Compound  Space group  System  observed  Functional  Remark  Calculated energy band gap [eV]
zincblende zinc telluride  -  geometry from r2SCAN plus rVV10 nonlocal correlation  band gap 2.26 eV  HSE06  -  2.29
A-type cerium sesquioxide  -  -  band gap 2.4 eV (optical measurement)  HSE06  -  2.91
BSb  F-43m  on the r2SCAN structure  -  HSE06  -  1.24
rocksalt europium monoxide  -  -  band gap 1.15 eV  PBEsol  -  0.00
monoclinic Rb₄GeP₄S₁₂  C2/c  geometry from r2SCAN plus rVV10 nonlocal correlation  Rb4GeP4S12 (monoclinic): band gap 3.0 eV  G0W0@r²SCAN, plus r²SCAN's shift by spin-orbit coupling  -  4.01
rocksalt lutetium nitride  -  single point on the r2SCAN geometry  band gap 1.55 eV (rock-salt)  r²SCAN0  -  1.78
pyrite-type platinum diantimonide  -  -  band gap 0.11 eV (pyrite)  PBE0  -  0.60
HoMnO3  P63cm  -  optical gap 1.35 eV (powder, absorption edge)  HSEsol  4f levels left out  2.64
marcasite-type OsAs₂  -  single point on the r2SCAN geometry  optical gap 0.9 eV (298 K, diffuse reflectance)  B3LYP  -  1.67
monoclinic zirconium triselenide  P2₁/m  -  optical gap 1.2 eV (ZrSe3 type, optical absorption)  HSE06  -  1.22
zircon-type YAsO4  I41/amd  -  -  HSE06  -  6.19
tetragonal PbLi₂GeS₄  I4̄2m  single point on the r2SCAN geometry  band gap 2.41 eV (tetragonal)  G0W0@r²SCAN  -  3.57
tetragonal tungsten oxytetrachloride  I4  -  -  HSE06+D3  D3 may have made this false  2.97
orthorhombic cesium tin iodide  Pnma  geometry from r2SCAN plus rVV10 nonlocal correlation  -  G0W0@r²SCAN, plus r²SCAN's shift by spin-orbit coupling  it relaxed far from the starting structure  1.22
YPtSb  F-43m  -  band gap 0.16 eV (high-temperature resistivity)  HSE06  -  0.86
tetragonal CuBaTeF  P4/nmm  single point on the r2SCAN geometry  band gap 2.3 eV  an optimally tuned hybrid with spin-orbit coupling  -  2.20
tetragonal PTO  P4mm  -  -  vdW-DF3-opt2  -  1.78
chalcopyrite AgAlSe2  I-42d  on the r2SCAN structure  band gap 2.55 eV (chalcopyrite)  DD-r²SCANH with spin-orbit coupling  -  2.72
pyrope garnet Al₂Mg₃Si₃O₁₂  -  single point on the r2SCAN geometry  band gap 8.7 eV (pyrope, 300 K, normal-incidence specular reflectance)  r²SCANh  -  6.95
CuSO4·5H2O  P-1  on the r2SCAN+rVV10 structure  -  CAM-B3LYP  -  7.95
monoclinic boron carbide  Cm  single point on the r2SCAN geometry  B4C (rhombohedral, R-3m): band gap 2.1 eV (298 K, listed as direct)  HLE17  -  3.45
berthierite (FeSb₂S₄)  -  -  -  r²SCAN0  -  2.85
spinel tin nitride  -  single point on the r2SCAN geometry  band gap 1.55 eV (γ, spinel)  G0W0@r²SCAN, plus r²SCAN's shift by spin-orbit coupling  -  1.58
rock-salt NaF  Fm-3m  on the r2SCAN structure  band gap 12.0 eV (NaCl structure, approximate value)  PBE0  -  9.40
Ba4Ge3S9Cl2  P63  -  band gap 2.91 eV (hexagonal)  HSE06  -  3.86
LiSrBO3  P21/c  -  LiSrBO3 (P21/c): optical gap 5.81 eV (powder, sol-gel phosphor host, Gd-doped samples studied, diffuse reflectance)  AM05  -  4.56
spinel cadmium ferrite  Fd3̄m  lattice parameters and atomic positions from r2SCAN+U  band gap 2.3 eV (n-type electrode)  G0W0@r²SCAN with spin-orbit coupling  -  2.83
monoclinic samaria  C2/m  -  Sm2O3 (B-form, C2/m): optical gap 5.04 eV (film, 298 K, UV absorption edge)  PBE0  4f levels left out  6.00
orthorhombic indium(III) telluride  Imm2  geometry from r2SCAN plus rVV10 nonlocal correlation  In2Te3 (α, F-43m): band gap 1.2 eV (0 K)  an optimally tuned hybrid with spin-orbit coupling  -  1.02
orthorhombic Mn₂CaO₄  Pbcm  -  -  r²SCAN+rVV10  -  1.88
monoclinic Nb₃CuO₈  P2₁/c  -  band gap 1.3 eV (300 K)  HSE06  -  2.09
monoclinic zinc tungstate  -  single point on the r2SCAN geometry  -  an optimally tuned hybrid with spin-orbit coupling  -  4.82